DFT results

Co2In (space group P63/mmc) / r²SCAN / calculated electronic band gap 0.00 eV
Sc2Sb2Se3Te3 (space group Pm) / rev-vdW-DF2 / calculated electronic band gap 0.40 eV
O4 Pb1 Pt1 (space group #109), lattice parameters set to SnPtO4 values / GGA-PBEsol / calculated electronic band gap 0.52 eV
B4 Mg1 Mn2 W1 (space group #47) / HSE / calculated electronic band gap 0.00 eV
C6H6In2F2O4 (space group #2) / DD-RSH-CAM / calculated electronic band gap 5.89 eV
C4H10O (space group P1), at 1.5 GPa / HSE06+D3(BJ) (remark: doubtful: the cell isn't fully relaxed) / calculated electronic band gap 7.85 eV
Cd2 In1 Li1 Se4 (space group #121) / HSE / calculated electronic band gap 2.10 eV
TaTe2 (space group Fmm2) / DFT-LDA / calculated electronic band gap 0.00 eV; vs experimental value: TaTe2 (C2/m): band gap = 0 eV (metallic, no gap)